First-principles data

rhombohedral HfNbO4 in #166, +2.4% strain applied along the [0001] axis | DFT (PBE) | density of states within about 0.2 eV of the Fermi level 0.927 states/eV per atom | energy relative to the unstrained cell 2.221 meV/atom | uniaxial stress, positive in tension 3.658 GPa
beta1-Ni3Si, under biaxial strain of +3.6% in the (111) plane, other dimensions fixed | DFT (PBEsol) | mean distance to the nearest neighbour 2.477 Å | shortest distance from Ni to its first shell of neighbours 2.477 Å | longest distance from Ni to its first shell of neighbours 2.535 Å
cubic GaP | PBE+D3(BJ) | volume 20.4 Å³/atom; vs experiment: volume 20.24 Å³/atom (diffraction)
D024 HfPd3 | DFT (PBEsol) | density of states within about 0.4 eV of the Fermi level 0.147 states/eV per atom
Cd5S2Se2Te in I-4m2 | DFT (PBEsol) | hole mass (harmonic mean over directions) 0.165 m_e
ZrHfO4 in P-4m2 | DFT (PBE) | volume 11.4 Å³/atom
rhombohedral ScBi2TiO6 in #146, (0001)-plane biaxial strain: -4.5% | r²SCAN+rVV10 | calculated band gap 0.00 eV
wurtzite CdSe in #186, (0001)-plane biaxial strain: +2.4% | r2SCAN meta-GGA | lowest optical phonon at the zone centre (negative if imaginary) 35.58 cm⁻¹
rhombohedral YSc2In2N5 in #160, +0.75% strain applied along the [1-100] axis | DFT (PBE) | volume 12.8 Å³/atom
rhombohedral Mn2ZrTiO6 in #146 | PBE+U (remark: doubtful) | hole mass (harmonic mean over directions) 2.391 m_e
antifluorite Mg2Pb, at 1.5 GPa | PET-OMAD-S (machine-learned potential) | volume 25.6 Å³/atom; vs experiment: Mg2Pb (Fm-3m) at ambient pressure: volume 26.62 Å³/atom (diffraction)
orthorhombic SiO2 in #56, (100)-plane biaxial strain: +3% | PET-OMAD-S+D3(BJ) (machine-learned potential) | volume 14.1 Å³/atom; vs experiment: unstrained SiO2 (P3221): volume 12.55 Å³/atom (diffraction)
MgCdCl4, 2D sheet, in-plane εxx = εyy = -0.75% | revPBE+D3(BJ) | electron affinity 3.26 eV
rhombohedral IrCo3GeSi3 in #146, at 3 GPa | HSE06 hybrid DFT | calculated smallest direct gap 0.167 eV
monoclinic AuAlMo2O8 in #3 | DFT (PBE) | volume 11.5 Å³/atom
rhombohedral CaPbF4 in #166 | WC | volume 15.1 Å³/atom
Ta3SbO10 in Pm | DFT (PBEsol) | formation energy -2.39 eV/atom
monoclinic FeNiB2 in #11, +1.5% strain applied along the [100] axis | MACE-MPA-0 (machine-learned potential) | volume 7.9 Å³/atom
trigonal Hg2Be2S3Se in #156 | SevenNet-l3i5 (machine-learned potential) | volume 21.1 Å³/atom
monoclinic Mg2MnSe3 in #12, (100)-plane biaxial strain: +2% | DFT (PBEsol) | longest distance from Mn to its first shell of neighbours 2.755 Å | strain normal to the (100) plane -1.269 %
FeCoB2 in P21/m, +1.6% biaxial strain in the (001) plane, other dimensions held | DFT (PBE) (remark: doubtful) | energy relative to the unstrained cell 8.215 meV/atom
coloradoite (HgTe) | WC | volume 34.6 Å³/atom; vs experiment: volume 33.85 Å³/atom (diffraction)
BiAsSeTe2, 2D sheet, at the lattice parameters of BiSbSeTe2 | HSE06 hybrid DFT | calculated band gap 0.76 eV
MoCrO3S3 in Pm | PET-OMAD-S+D3(BJ) (machine-learned potential) | lowest optical phonon at the zone centre (negative if imaginary) 55.18 cm⁻¹